First-principles data

Task: estimate the r2SCAN meta-GGA result for breithauptite (NiSb) (20 GPa).
Answer: lowest optical-branch frequency at the BZ center (negative for an imaginary mode) 172.3 cm^-1, ab-plane electron-phonon resistivity at 300 K 5.059 μΩ-cm, c-axis electron-phonon resistivity at 300 K 6.772 μΩ-cm, electron-phonon coupling constant λ 0.221 and electron mean free path λ (300 K) 19.16 nm

When C (cubic, Fd-3m) is measured, the bulk modulus is 442 GPa (298 K).
Task: estimate the DFT (PBEsol) result for lonsdaleite (C) (P63/mmc, #194).
Answer: bulk modulus 451 GPa

Q: What does r2SCAN meta-GGA give for Zr3HfN4 (Cmmm)?
A: The formation enthalpy is -1.93 eV per atom.

When unstrained SiC (4H, P63mc) is measured, the thermal conductivity is 345 W/(m K) (single crystal, along c, 300 K, semi-insulating). When unstrained SiC (6H, P63mc) is measured, the thermal conductivity is 4.9 W/(cm K) (298 K). When unstrained SiC (α, P63mc) is measured, the thermal conductivity is 490 W/(m K) (in the basal plane).
Q: What does DFT (PBEsol) give for 2H-SiC (+0.8% isotropic strain within the (0001) plane)?
A: The lowest optical-branch frequency at the BZ center (negative for an imaginary mode) is 253.7 cm^-1, the lattice thermal conductivity (κ_xx + κ_yy + κ_zz)/3 at 300 K is 425.1 W/mK, the κ_lat ⊥ c at 300 K is 441.7 W/mK, the c-axis lattice thermal conductivity at 300 K is 391.8 W/mK and the κ_l,avg (300 K, no isotope scattering) is 477.3 W/mK.

Q: What does optB88-vdW give for the Ti-W-Cu-Al compound TiWCuAl (F-43m, #216)?
A: The atomic volume is 15.0 Å³/atom.

In the lab, LaP (Fm-3m) at ambient pressure shows a density of 5.22 g/cm³. In the lab, LaP (cubic, Fm-3m) at ambient pressure shows a = 6.02 Å.
Task: estimate the DFT (PBEsol) result for rock-salt LaP (Fm-3m, #225) (4 GPa).
Answer: unit-cell parameter a 5.884 Å, mass density 5.540 g cm⁻³, average nearest-neighbor distance 2.942 Å, minimum first-shell coordination distance d_min of P 2.942 Å, longest P bond length in the first coordination shell 2.942 Å and ΔV/V_0 -4.594 %

Measurements on Hf (P63/mmc) at ambient pressure find a band gap of 0 eV (a metal, no gap).
Q: What does DFT-LDA give for hcp Hf (P63/mmc) (at 6 GPa)?
A: The calculated band gap E_g is 0.00 eV.

Q: What does DFT (PBEsol) give for TaGa3 (I4/mmm) (on the lattice of TaAl3) (remark: doubtful)?
A: The Fermi velocity averaged over the Fermi surface is 3.615 10⁵ m/s, the ħω_p (directional average) is 2.761 eV, the bare in-plane plasma frequency ω_p,ab is 2.894 eV and the bulk resistivity × MFP, basal plane is 30.98 10⁻¹⁶ Ω m².

Task: estimate the DFT (PBEsol) result for LaPt2B2C (I4/mmm).
Answer: formation enthalpy -0.67 eV per atom

Q: What does DFT-LDA give for LiNi2Sn (Fm-3m)?
A: The DOS within ~0.2 eV of E_F is 0.584 states/eV per atom and the Fermi velocity averaged over the Fermi surface is 5.530 10⁵ m/s.

Q: What does DFT (PBEsol) give for delta-TiH2 (Fm-3m, #225) (-4.5% (001) biaxial strain, out-of-plane dimension fixed)?
A: The bulk resistivity × MFP, basal plane is 11.87 10⁻¹⁶ Ω m², the ρλ product along [001] is 12.63 10⁻¹⁶ Ω m², the E_strained − E_unstrained is 27.82 meV/atom and the mean biaxial stress (tension positive) is -15.94 GPa.

Q: What does DFT (PBEsol) give for Al2AsP (R-3m, #166)?
A: The DOS within ~0.2 eV of E_F is 0.314 states/eV per atom, the Fermi velocity averaged over the Fermi surface is 7.214 10⁵ m/s, the G_H is 49.08 GPa, the Young's modulus E in the Hill approximation is 126.2 GPa, the single-crystal elastic constant C11 is 161.3 GPa and the single-crystal elastic constant C12 is 63.84 GPa.

In the lab, Si3N4 (P63/m) shows a volume of 10.39 Å³/atom (150 K, diffraction).
Task: estimate the non-SCC DFTB (tight binding) result for willemite-II Si3N4.
Answer: atomic volume 9.5 Å³/atom

Task: estimate the DFT (PBEsol) result for the Ru-Ir compound RuIr (P4/mmm, #123).
Answer: bulk modulus 372 GPa

Q: What does r2SCAN meta-GGA give for cubic BAs (F-43m, #216) (+0.8% [001] uniaxial strain)?
A: The E_strained − E_unstrained is 0.623 meV/atom and the longitudinal stress in uniaxial tension (+) or compression (−) is 2.126 GPa.

As measured, CaSiO3 (P-1) has a volume of 13.23 Å³/atom (diffraction).
Q: What does r2SCAN meta-GGA give for CaSiO3 (R-3c, #167)?
A: The atomic volume is 13.8 Å³/atom.

Q: What does DFT (PBEsol) give for the Nb-Pt compound NbPt2 (Immm, #71) (lattice parameters set to VPt2 values)?
A: The average nearest-neighbor distance is 2.697 Å and the ⟨d_NN⟩ (Nb site, 12-fold coordination) is 2.713 Å.

Q: What does vdW-DF-C09 give for MgCdTe2 (magnesium cadmium telluride) (R3m, #160)?
A: The atomic volume is 34.4 Å³/atom.

Task: estimate the B3LYP result for SnSi5 (tin silicide) (I-4m2, #119).
Answer: calculated minimum direct energy gap 1.601 eV

Q: What does DFT (PBEsol) give for the Rh-Ir-Al compound RhIrAl2 (P4/mmm, #123) (lattice parameters set to RhNiAl2 values)?
A: The average nearest-neighbor distance is 2.524 Å and the ⟨d_NN⟩ (Ir site, 8-fold coordination) is 2.543 Å.

As measured, KBiS2 (R-3m) has a volume of 27.18 Å³/atom (293 K, diffraction).
Task: estimate the PET-OMAD-S (machine-learned potential) result for α-NaFeO2-type KBiS2.
Answer: atomic volume 26.6 Å³/atom

Q: What does r2SCAN meta-GGA give for the Nb-W-Rh-Al compound NbWRhAl (P4mm, #99)?
A: The bulk resistivity × MFP, basal plane is 9.338 10⁻¹⁶ Ω m² and the ρλ product along [001] is 18.25 10⁻¹⁶ Ω m².

Q: What does SCAN give for NaInO2 (sodium indium oxide) (P63/mmc, #194)?
A: The atomic volume is 15.2 Å³/atom.

Q: What does DFT (PBE) give for Si2CSn (Fmm2, #42) (+2% [001] uniaxial strain)?
A: The calculated band gap E_g is 0.00 eV.

Task: estimate the r2SCAN meta-GGA result for InAlP2 (indium aluminum phosphide) (P-4m2, #115) (-3.6% [100] uniaxial strain).
Answer: atomic volume 22.6 Å³/atom

Task: estimate the DFT (PBEsol) result for the Mo-Ta-W compound MoTaW2 (P4/mmm, #123).
Answer: single-crystal elastic constant C13 182.1 GPa, single-crystal elastic constant C33 486.3 GPa, single-crystal elastic constant C44 114.2 GPa, ħω_p (directional average) 6.997 eV, bare in-plane plasma frequency ω_p,ab 6.953 eV and Drude plasma energy ħω_p along the c axis 7.083 eV

Task: estimate the r2SCAN meta-GGA result for LuNi2 Laves phase (Fd-3m).
Answer: electron-phonon coupling constant λ 0.216 and electron mean free path λ (300 K) 7.311 nm

Task: estimate the HSE06 hybrid DFT result for Al2PSb (P-4m2, #115).
Answer: calculated band gap E_g 1.20 eV

Task: estimate the HSE06@PBE result for GeSi3 (R3m).
Answer: calculated band gap E_g 1.07 eV

In the lab, HfC (Fm-3m) shows a formation enthalpy of -225.9 kJ/mol (cubic, 298 K).
Q: What does r2SCAN meta-GGA give for rock-salt HfC (Fm-3m, #225)?
A: The formation enthalpy is -1.14 eV per atom.

Task: estimate the DFT (PBEsol) result for B2 InPd.
Answer: room-temperature resistivity 12.5 μΩ-cm

Task: estimate the r2SCAN meta-GGA result for CaCN2 (R-3m).
Answer: electron band mass 0.60 m0